## Rb₂SCl₄Br₂ in #139
DFT-r2SCAN results
volume: 28.9 Å³/atom

## mercuric telluride in #154, -1.2% strain applied along the [0001] axis
DFT-HSE06 results
volume: 33.2 Å³/atom
lab value: unstrained HgTe (F-43m): volume = 33.50 Å³/atom (diffraction)